* rhombohedral ordered Al₀.₂₅Ga₀.₇₅H₃ (space group No. 166): DFT (r2SCAN) mean atomic volume 12 A^3/atom
* orthorhombic Al2 Ga1 P3 (space group No. 36): MACE-MPA-0 (machine-learned potential) mean atomic volume 21 A^3/atom
* L12 PtAu₃: DFT (PBEsol) mean atomic volume 16 A^3/atom
* diamond-cubic Ge (space group No. 227): DFT (PBE) mean atomic volume 24 A^3/atom; vs experiment: volume 22.64 Å³/atom (298 K, diffraction)
* rhombohedral C2 Cr1 Ti1 (space group No. 166): DFT (PBE) mean atomic volume 9 A^3/atom
* monoclinic Al3 Bi2 Sb1 V3 (space group No. 5): DFT (LDA) mean atomic volume 17 A^3/atom
* monoclinic Al2 As2 Ga3 Sb3 (space group No. 8): DFT (PBEsol) mean atomic volume 26 A^3/atom
* tetragonal C1 N1 Nb2 (space group No. 123): PET-OMat-S (machine-learned potential) mean atomic volume 11 A^3/atom
* Ni2GeNb (space group Pmmn): DFT (PBE) mean atomic volume 14 A^3/atom
* trigonal O9 Ru1 Sr3 Ti1 Zr1 (space group No. 156): DFT (r2SCAN) mean atomic volume 13 A^3/atom
* monoclinic Al2 As3 In2 P1 (space group No. 6): DFT (r2SCAN) mean atomic volume 25 A^3/atom
* tetragonal Ba3 S6 Sc2 (space group No. 139): DFT (PBEsol) mean atomic volume 27 A^3/atom